Compound & Space group & Case & experiment & Theory & Remark & Result \\
\hline
orthorhombic GaAlAsSb & Pmm2 & -3% biaxial strain parallel to (001) & - & PBEsol & - & strain energy per atom 14.74 meV per atom; average in-plane stress (σ$_{xx}$ + σ$_{yy}$)/2 (tensile > 0) -3.150 GPa \\
Bi2Sb2STe5 & Pm & +4.5% uniaxial strain along [100], other dimensions held & - & PBE+D3(BJ) & doubtful: the gap is so narrow that the bands may be crossed or inverted & calculated minimum direct energy gap 0.397 eV \\
cubic Sr$_{4}$Bi$_{3}$ & I$\bar{4}$3d & - & a = 10.101 Å (diffraction) & PBEsol & - & cell parameter a 10.04 Å; ρ 6.414 g cm⁻³; average nearest-neighbour interatomic distance 3.368 Å; d$_{min}$(Sr–first shell) 3.368 Å; maximum distance from Sr to its first-shell neighbors 3.842 Å \\
AlB2-type ThNi$_{2}$ & - & - & volume 17.50 Å³/atom (diffraction) & PBEsol & - & cell volume per atom 18 Å³ per atom \\
monoclinic TaNbN & Cm & +4.5% biaxial strain parallel to (001) & - & PET-OMAD-S (machine-learned potential) & - & cell volume per atom 14 Å³ per atom \\
monoclinic Sn$_{2}$Zn$_{3}$SeTe$_{4}$ & Cm & - & - & MS2 & doubtful: it includes the strain energy of another functional's geometry & E$_{f}$ -0.2 eV/atom \\
rhombohedral AgGaOSe & R3m & - & - & PBEsol & - & cell volume per atom 15 Å³ per atom \\
SnBiSbTe4 & - & sheet & - & PET-OMAD-S (machine-learned potential) & without LO-TO splitting & highest Γ-point phonon frequency 160 cm^-1 \\
trigonal InAlN$_{2}$ & P3m1 & - & Al0.5In0.5N (alloy, wurtzite, P63mc): optical gap 2.56 eV (film, sputtered on sapphire, degenerate n-type 10^20-10^21 cm-3, Burstein-Moss shifted) & GW (G0W0@PBE) & - & calculated VBM–CBM gap 1.4 eV \\
orthorhombic Ag$_{4}$Cu$_{3}$Al & Pmm2 & +2% biaxial strain parallel to (100) & - & CHGNet 0.3.0 (machine-learned potential) & - & strain energy per atom 4.390 meV per atom; average in-plane stress (σ$_{xx}$ + σ$_{yy}$)/2 (tensile > 0) 2.339 GPa \\
orthorhombic BaCaRu$_{2}$O$_{6}$ & Amm2 & - & - & PBE & - & D(E) averaged from about 0.2 eV below to about 0.2 eV above E$_{F}$ 0.458 states/eV per atom; degree of spin polarisation around E$_{F}$ -4.78 %; largest single-site spin moment (m$_{max}$) 1.280 Bohr magnetons \\
NiAs-type MoN & - & - & MoN (hexagonal): density 9.18 g/cm³ (theoretical (full) density) & PBEsol & - & cell parameter a 2.828 Å; unit-cell edge length c 5.636 Å; ρ 9.355 g cm⁻³; average nearest-neighbour interatomic distance 2.157 Å; d$_{min}$(Mo–first shell) 2.157 Å; maximum distance from Mo to its first-shell neighbors 2.157 Å \\
monoclinic TiPtTe$_{4}$ & P2/m & - & - & PBEsol & doubtful: it includes the strain energy of another functional's geometry & E$_{f}$ -0.5 eV/atom \\
GaAlO3 & R3c & -3% uniaxial strain along [0001], other dimensions held & - & SevenNet-l3i5 (machine-learned potential) & - & strain energy per atom 10.05 meV per atom; longitudinal stress in uniaxial tension (+) or compression (−) -11.57 GPa \\
GaSe & - & two-dimensional (2D) nanosheet, biaxial in-plane strain ε = -1% & - & PBEsol & - & average nearest-neighbour interatomic distance 2.439 Å; vertical distance between the top and bottom atoms 4.819 Å; d$_{min}$(Ga–first shell) 2.430 Å; maximum distance from Ga to its first-shell neighbors 2.448 Å \\
orthorhombic Cs$_{2}$Ni$_{3}$P$_{2}$I$_{2}$ & Fmm2 & -1% biaxial strain parallel to (100) & - & PBEsol & - & cell parameter a 6.347 Å; b lattice parameter 14.79 Å; unit-cell edge length c 10.76 Å; ρ 4.980 g cm⁻³; average nearest-neighbour interatomic distance 2.582 Å; d$_{min}$(Cs–first shell) 3.585 Å \\